First-principles data

crystal & symmetry & case & method & remark & calculated band gap [eV] & measured \\
\hline
IrNi5 & P-62m & +1.5% biaxial strain in the (0001) plane, other dimensions held & PBEsol+DMFT & - & 0.00 & - \\
Zn2Cd4S3Te3 & Cm & +0.5% equibiaxial strain in (001) & HSE06 & - & 1.02 & - \\
C14H14Cl2N2OZn & P-1 & - & HSE06+D3(BJ) & doubtful: the cell isn't fully relaxed & 2.77 & - \\
Bi2SbSe4 & Imma & fixed Bi2SbTe4 cell & HSE06 & - & 0.00 & - \\
Cu2CdSiS2Se2 & C2 & - & PBEsol+D3 & - & 0.77 & - \\
CO2 & Pnma & started as Pnma & rVV10 & - & 6.29 & - \\
Zn2CdBa & R3m & - & HISS & - & 0.00 & - \\
LuTaO4 (lutetium tantalate) & Cmc2_1 & - & HSE06 & - & 5.06 & - \\
WZ indium phosphide & - & under +2.25% shear between [0001] and [1-100] & r²SCAN+D3(BJ) & - & 1.08 & InP (P63mc): band gap 1.42 eV (nanostructure, 300 K, photoluminescence) \\
Ga7N3As3Sb & Imm2 & -1% uniaxial strain parallel to [100] & SOGGA11 & - & 0.00 & - \\
MnNaPO5 & P-1 & under +1.5% shear between [001] and [010] & PBEsol+DMFT & - & 1.55 & - \\
Sn4CuAuPd2 & P312 & - & HSE06 & - & 0.00 & - \\
ordered In0.25Ga0.5Al0.25Sb & Ama2 & - & HSE06 & - & 0.62 & - \\
SnO (tin monoxide) & Pnma & - & sX-LDA & - & 1.88 & SnO (P4/nmm): band gap 0.7 eV \\
ordered Mg0.5Zn0.5O & P3m1 & - & HSE06@PBE & - & 3.58 & Mg0.5Zn0.5O (alloy): band gap 4.5 eV (film) \\
Mg2EuGe2 & I4/mmm & - & HSE06 & - & 0.00 & - \\
ordered CuGa0.5Al0.5Se2 & Ama2 & - & EV93 & - & 0.00 & CuGa0.5Al0.5Se2 (alloy): band gap 2.21 eV (single crystal, 10 K, from A exciton series, wavelength-modulated reflectivity) \\
C6H10S2 & P2_1/c & (001) in-plane biaxial strain of +1.5%, no out-of-plane cell relaxation & HSE06+D3 & - & 4.82 & - \\
CrMo2N & P6_3/mmc & - & HSE06 & - & 0.00 & - \\
C4H6N2S2Pb & Pmmn & - & HSE06+D3 & - & 4.08 & - \\
HfNb3O8 & Pmmm & -2% uniaxial strain parallel to [100] & r²SCAN & - & 0.00 & - \\
HfSiGe2O8 & P-1 & P-1 chemical order, 50% hetero-pairs & HSE06 & - & 4.36 & - \\
Al4B3Sb3As4 & R3m & - & revPBE0 & - & 0.49 & - \\
MoSrS4 & I4_1/amd & (001) in-plane biaxial strain of +4.5%, no out-of-plane cell relaxation & vdW-DF-cx & - & 1.20 & - \\
PbInCa & P6_3/mmc & P = 2 GPa & HSE06 & - & 0.00 & - \\
B2PAs & Cm & - & PBEsol & - & 0.88 & - \\
Cu4Si & I4/m & - & LDA & - & 0.00 & - \\
Sc4AsTeSe3 & P1 & ordered P1 structure & MS1 & - & 0.00 & - \\
TlCu3Se2 & C2/m & - & HSE06 & - & 0.93 & - \\
MnO (manganese(II) oxide) & Cm & P = 4 GPa & N12 & - & 0.28 & MnO (Fm-3m) at ambient pressure: band gap 3.6 eV (298 K) \\
ferroelectric lithium tantalate & - & - & PBEsol & - & 3.70 & optical gap 4.64 eV (single crystal, optical absorption) \\
Ti3HfCN2 & P1 & -2.4% strain along [100], no Poisson relaxation & r²SCAN+rVV10 & - & 0.00 & - \\